Task: estimate the SevenNet-0 (machine-learned potential) result for Al4B4AsP5Sb2 (No. 1).
Answer: bulk modulus K 88 GPa

Task: estimate the MACE-MPA-0 (machine-learned potential) result for Co2Pd2Ag5Sn3 (No. 156).
Answer: bulk modulus K 91 GPa

Task: estimate the PBEsol result for ordered In0.6Ga0.4P0.4As0.6 (No. 160).
Answer: bulk modulus K 64 GPa

Task: estimate the SevenNet-l3i5 (machine-learned potential) result for ZnSnO3 (No. 12).
Answer: bulk modulus K 72 GPa

In the lab, CoFe (Pm-3m) shows a bulk modulus of 188 GPa (300 K).
Task: estimate the PET-OMat-S (machine-learned potential) result for B2 CoFe (No. 221).
Answer: bulk modulus K 179 GPa

Task: estimate the MACE-MPA-0 (machine-learned potential) result for ordered Mg0.5Zn0.5Se (No. 160).
Answer: bulk modulus K 51 GPa

Q: What does LDA give for Ni2GaAl2 (P3m1)?
A: The bulk modulus K is 157 GPa.

Q: What does MACE-MPA-0 (machine-learned potential) give for ZnBi2O6 (No. 31)?
A: The bulk modulus K is 79 GPa.